DFT results

1. Li₂TaNbO₆ (lithium tantalum niobium oxide) (#5): DFT (LDA) V/N 11 Å³/atom
2. anatase hafnium oxide: DFT-PBEsol V/N 14 Å³/atom [measured: HfO2 (P21/c): volume 11.53 Å³/atom (diffraction)]
3. W-Cu-Al compound WCuAl₄ (#67): EAM (force field) (remark: doubtful: it relaxed to a cell whose proportions differ from the given one's by over 8%) V/N 18 Å³/atom
4. AlInSb₂ (aluminum indium antimonide) (#115): MS2 V/N 32 Å³/atom
5. Cs₂PtClF₅ (#107): DFT-r2SCAN V/N 22 Å³/atom
6. Pb₃Sn₂Se₂S₃ (#12): DFT-r2SCAN V/N 27 Å³/atom
7. Na₂MgSe₂ (sodium magnesium selenide) (#115): LAK V/N 28 Å³/atom
8. CsRbClI (#160): MACE-MPA-0+D3(BJ) (machine-learned potential) V/N 45 Å³/atom